DFT results

formula & symmetry & case & theory & volume [Å³ per atom] & experiment \\
\hline
cadmium monosulfide & P6_3mc & - & GGA-PBE & 26 & CdS (F-43m): volume 24.81 Å³/atom (diffraction) \\
Al5BN6 & P3m1 & P = 7.5 GPa & r2SCAN meta-GGA & 9 & - \\